Simulation summary

Q: What does r²SCAN+D4 give for AgBiPCl [R3m]?
A: The calculated energy gap is 0.79 eV.

Task: estimate the revPBE result for a freestanding sheet of BiSb3Te5Se.
Answer: calculated energy gap 0.77 eV

Task: estimate the vdW-DF-cx result for the (11-20) surface plane of IrCu [R-3m] (4.0 Å thick film).
Answer: calculated energy gap 0.00 eV

Q: What does GGA-PBEsol give for a slab model of the (001) surface of IrCo (~9 Å slab cut parallel to {311} of the cubic parent structure, with Al occupying the outermost Ir sites)?
A: The calculated energy gap is 0.00 eV.

Q: What does HSE06@PBE give for AlGaHfMoO8 [Cm]?
A: The calculated energy gap is 3.50 eV.

Q: What does PBEsol0 give for a sheet of BiSc3Se2Te4?
A: The calculated energy gap is 2.01 eV.

Task: estimate the r²SCAN+D4 result for the (110) surface plane of SrCa [P4/mmm] (11.5 Å thick film).
Answer: calculated energy gap 0.00 eV

Task: estimate the PBE0@PBE result for the (100) surface plane of cristobalite-type AlPO4 [I-4] (7.6 Å thick film).
Answer: calculated energy gap 6.25 eV
Experimentally, bulk AlPO4 (phase not stated) has an optical gap of 8.1 eV.

Task: estimate the PBE0 result for In2PSb [Cm] (remark: doubtful: the step to a band edge, which was taken from another method's bands, may not hold here).
Answer: calculated energy gap 0.00 eV

Task: estimate the HSE06@PBE result for the (110) surface plane of SiSe2 [I-42d] (8.5 Å thick film).
Answer: calculated energy gap 2.81 eV
Experiment gives bulk SiSe2 (phase not stated) a band gap of 2.4 eV.

Task: estimate the AM05 result for Cd4S3Te [R-3m].
Answer: calculated energy gap 0.00 eV

Task: estimate the HSE03 result for a freestanding sheet of Sc2Ge2S5 [P-3m1] (thickness of 2 layers).
Answer: calculated energy gap 1.29 eV

Q: What does revPBE give for MgNiH3 [Pm-3m]?
A: The calculated energy gap is 0.00 eV.

Q: What does BLYP give for the (11-20) surface plane of LaYO3 [P3m1] (7.6 Å thick film)?
A: The calculated energy gap is 2.82 eV.

Task: estimate the HSEsol result for InSb3Te6 [Cm].
Answer: calculated energy gap 0.00 eV

Task: estimate the GGA-PBEsol result for TiSi3C4 [P3m1].
Answer: calculated energy gap 1.06 eV

Q: What does GGA-PBEsol give for the (11-20) surface plane of Ga2AlP2As [P3m1] (7.8 Å thick film)?
A: The calculated energy gap is 1.08 eV.

Q: What does r²SCAN give for the (110) surface plane of cubic BAs (15.3 Å thick film)?
A: The calculated energy gap is 0.53 eV.
In experiments on BAs (cubic, F-43m), the band gap is 2.1 eV (single crystal, (110) face, approximate, interior of cleaved surface, p-type, possible tip-induced band bending, scanning tunnelling spectroscopy).

Q: What does HSE06@PBE give for BaGa2As2 [P21/c]?
A: The calculated energy gap is 1.77 eV.

Q: What does optB86b-vdW give for a freestanding sheet of beta-GaS (thickness of 3 layers)?
A: The calculated energy gap is 1.89 eV.
Experimentally, GaS (2H hexagonal, P63/mmc) has a band gap of 2.7 eV (few layers, 5 layers, spectroscopic imaging ellipsometry).

Q: What does PBE0@PBE give for the (110) surface plane of CdTe (7.0 Å thick film)?
A: The calculated energy gap is 2.83 eV.
When bulk CdTe (sphalerite, F-43m) is measured, the band gap is 1.5 eV (at Γ).

Q: What does r²SCAN+rVV10 give for PtS2 [P-3m1] (remark: doubtful: so small a gap may close between the k-points)?
A: The calculated energy gap is 0.06 eV.
Experimentally, it has a band gap of 0.95 eV.

Task: estimate the r²SCAN+D4 result for bcc In.
Answer: calculated energy gap 0.00 eV
As measured, In (I4/mmm) has a band gap of 0 eV (a metal, no gap).

Q: What does PBE+D3(BJ) give for BaCaSi4 [C2221]?
A: The calculated energy gap is 0.00 eV.

Task: estimate the r²SCAN result for GeSiO4 [I41md].
Answer: calculated energy gap 3.67 eV

Task: estimate the HSE06 result for a freestanding sheet of FeBr3 [R-3] (thickness of 2 layers).
Answer: calculated energy gap 2.09 eV

Task: estimate the rev-vdW-DF2 result for TaNbMoWSe8 [Pmm2].
Answer: calculated energy gap 0.00 eV

Task: estimate the HSE06@PBE result for InAl3O6 [R3].
Answer: calculated energy gap 5.65 eV

Q: What does HSE03 give for HgZnSe2 [P3m1]?
A: The calculated energy gap is 0.65 eV.

Task: estimate the HSE06@PBE result for Ga3PSb2 [Imm2].
Answer: calculated energy gap 0.78 eV

Q: What does r²SCAN give for MgCo6P4 [P-6m2]?
A: The calculated energy gap is 0.00 eV.

Task: estimate the HSE06@PBE result for the (010) surface plane of GaAl4As5 [Cm] (8.0 Å thick film).
Answer: calculated energy gap 1.85 eV